DFT results

With HSE, we obtain for Ba2CuSi2O7 (P-42_1m) a lattice constant a of 8.316 angstrom, a c-axis length of 5.308 angstrom, a density of 4.581 g cm⁻³, a mean nearest-neighbor separation of 1.819 angstrom, a shortest bond length from O to its first coordination sphere of 1.602 angstrom and a largest O–ligand distance in the first coordination shell of 1.674 angstrom. As measured, it has a = 8.284, c = 5.313 Å (diffraction). With r²SCAN, we obtain for Y2GaAl4Si (Amm2) (under biaxial strain of -0.75% in the (001) plane) a lattice constant a of 4.519 angstrom, a unit cell dimension b of 6.063 angstrom, a c-axis length of 11.04 angstrom, a density of 4.212 g cm⁻³, a mean nearest-neighbor separation of 2.741 angstrom and a shortest bond length from Al to its first coordination sphere of 2.597 angstrom. With r2SCAN+D3(BJ), we obtain for CH4N2O (P-42_1m) (P = 3 GPa) a lattice constant a of 5.216 angstrom, a c-axis length of 4.598 angstrom, a density of 1.595 g cm⁻³ and a mean nearest-neighbor separation of 1.075 angstrom. As measured, CH4N2O (P-421m) at ambient pressure has a = 5.578, c = 4.686 Å (293 K, diffraction). Calculations on TiMoCo4Ag2 (P-4m2) with r²SCAN yield a lattice constant a of 3.625 angstrom, a c-axis length of 7.881 angstrom, a density of 9.546 g cm⁻³ and a mean nearest-neighbor separation of 2.567 angstrom. Calculations on In5Ga3Te4Se4 (P3m1) with HSE06+D3 yield a lattice constant a of 4.067 angstrom, a density of 5.413 g cm⁻³, a mean nearest-neighbor separation of 2.654 angstrom, a shortest bond length from Ga to its first coordination sphere of 2.560 angstrom and a largest Ga–ligand distance in the first coordination shell of 2.665 angstrom. Calculations on IrBiSe (P2_13) (+1.6% strain applied along the [111] axis) with HSE yield a lattice constant a of 6.324 angstrom, a density of 12.62 g cm⁻³, a mean nearest-neighbor separation of 2.595 angstrom, a shortest bond length from Se to its first coordination sphere of 2.540 angstrom, a largest Se–ligand distance in the first coordination shell of 2.744 angstrom and a mean transverse strain ε_trans of -0.418 %. Measurements on unstrained IrBiSe (P213) find a = 6.29 Å. Measurements on unstrained IrBiSe (pyrite type, P213) find a density of 12.82 g/cm³ (298 K, ordered, X-ray density). Calculations on Zr2TiRh3 (Immm) (+3% strain applied along the [001] axis) with r²SCAN yield a lattice constant a of 3.172 angstrom, a unit cell dimension b of 4.282 angstrom, a c-axis length of 15.19 angstrom, a density of 8.673 g cm⁻³, a mean nearest-neighbor separation of 2.665 angstrom and a shortest bond length from Ti to its first coordination sphere of 2.629 angstrom. With r²SCAN, we obtain for Ag2Cu2O3 (I41/amd) (at 9 GPa) a lattice constant a of 5.700 angstrom, a c-axis length of 10.70 angstrom, a density of 7.470 g cm⁻³, a mean nearest-neighbor separation of 1.932 angstrom, a shortest bond length from O to its first coordination sphere of 1.872 angstrom and a largest O–ligand distance in the first coordination shell of 2.040 angstrom. Experimentally, Ag2Cu2O3 (I41/amd) at ambient pressure has a = 5.898, c = 10.714 Å (single crystal, single-crystal X-ray diffraction).